Within DFT-PBE, cubic TiC (at 8 GPa) is found to have a theoretical energy band gap of 0.00 eV. cubic La₂O₃ was studied in DFT-PBEsol (remark: without LO-TO splitting), where its highest phonon wavenumber at q = 0 (without LO–TO splitting) equals 508 cm-1. When La2O3 (P-3m1) is measured, the highest zone-centre phonon is 408 cm⁻¹ (single crystal, Raman spectroscopy). Within DFT (LDA), Ta₃NbO₁₀ in Pm, No. 6 is found to have an electron band mass of 0.54 m_e. Within PET-OMat-S (machine-learned potential), Ni₄BC in I422, No. 97 is found to have a lowest zone-centre optic mode frequency (negative when imaginary) of -181.7 cm-1. Within DFT-HSE06, HfGeO₄ in P4̄m2, No. 115 (using the HfSnO₄ cell parameters) is found to have a theoretical energy band gap of 1.76 eV. CaTaNb2O6 in Amm2 was studied in DFT (LDA), where its V/N equals 12.1 Å³/atom. PtNi₃Si₄ in Pmc2₁, No. 26 was studied in LAK, where its theoretical energy band gap equals 0.00 eV. GaSb was studied in DFT (LDA), where its V/N equals 27.8 Å³/atom. Within DFT-r2SCAN, V4AgO10 in Cm is found to have a maximum local spin moment of 0.740 μB. Sc₂AlN₃ in P3̄m1, No. 164 (using the Sc₂GaN₃ cell parameters) was studied in DFT-PBE, where its shear modulus (VRH average) equals 121.2 GPa, its Hill-averaged Young's modulus equals 296.3 GPa, its c11 equals 368.8 GPa, its c12 equals 97.19 GPa and its c13 equals 64.41 GPa. Within DFT-PBEsol, YZn₂Si₂ in P3̄m1, No. 164 is found to have a crystallographic density Dx of 4.868 g/cm³, an average nearest-neighbour interatomic distance of 2.521 Å, an a of 4.100 Å, a c-axis length of 6.462 Å and a mean distance between the zinc site and the 4 closest atoms of 2.457 Å. Within DFT-PBE, SiO2 in C2 is found to have a theoretical energy band gap of 5.72 eV. In the lab, SiO2 (phase not stated) shows a band gap of 9.0 eV (indirect).